{"compound": "orthorhombic ordered BaMg0.25Zn0.75Ge", "space_group": "#44", "method": "SevenNet-0 (machine-learned potential)", "enthalpy of formation [eV/atom]": -0.5}
{"compound": "orthorhombic ordered W0.5Mo0.5S0.5Se1.5", "space_group": "#26", "system": "2D sheet, number of layers: 1", "method": "r²SCAN+D3(BJ)", "enthalpy of formation [eV/atom]": -0.7}
{"compound": "orthorhombic ordered Hf0.75Zr0.25TiAs", "space_group": "#38", "method": "r²SCAN", "enthalpy of formation [eV/atom]": -1.0}
{"compound": "orthorhombic ordered Hf2Sb0.5As0.5", "space_group": "#63", "method": "PET-MAD-S 1.6 (machine-learned potential)", "enthalpy of formation [eV/atom]": -0.6}
{"compound": "orthorhombic SrPd5Bi2", "space_group": "#71", "method": "HSE06", "remark": "doubtful: it includes the strain energy of another functional's geometry", "enthalpy of formation [eV/atom]": -0.5}
{"compound": "rhombohedral Nb3VTe8", "space_group": "#166", "system": "2D sheet, number of layers: 1", "method": "rVV10", "remark": "not the ground state", "enthalpy of formation [eV/atom]": -0.2}
{"compound": "ZrTiI4", "space_group": "Cm", "method": "TM", "remark": "doubtful: it includes the strain energy of another functional's geometry", "enthalpy of formation [eV/atom]": -1.1}
{"compound": "orthorhombic NiB", "space_group": "#62", "method": "r²SCAN", "enthalpy of formation [eV/atom]": -0.2, "measured": "NiB (Cmcm): formation enthalpy = -46 kJ/mol, or -0.2384 eV/atom (quoted from thermochemical reference data)"}
{"compound": "orthorhombic V2Fe5Pt", "space_group": "#21", "method": "MACE-MPA-0 (machine-learned potential)", "enthalpy of formation [eV/atom]": -0.1}
{"compound": "tetragonal Sr3Co2O4Cl2", "space_group": "#139", "method": "PBEsol", "enthalpy of formation [eV/atom]": -2.1}
{"compound": "orthorhombic ordered Ga0.6Al0.4P", "space_group": "#44", "method": "LDA", "remark": "doubtful: it includes the strain energy of another functional's geometry", "enthalpy of formation [eV/atom]": -0.5}
{"compound": "orthorhombic ordered Hg0.5Zn0.5S", "space_group": "#26", "method": "r²SCAN+D3(BJ)-ATM", "enthalpy of formation [eV/atom]": -0.6}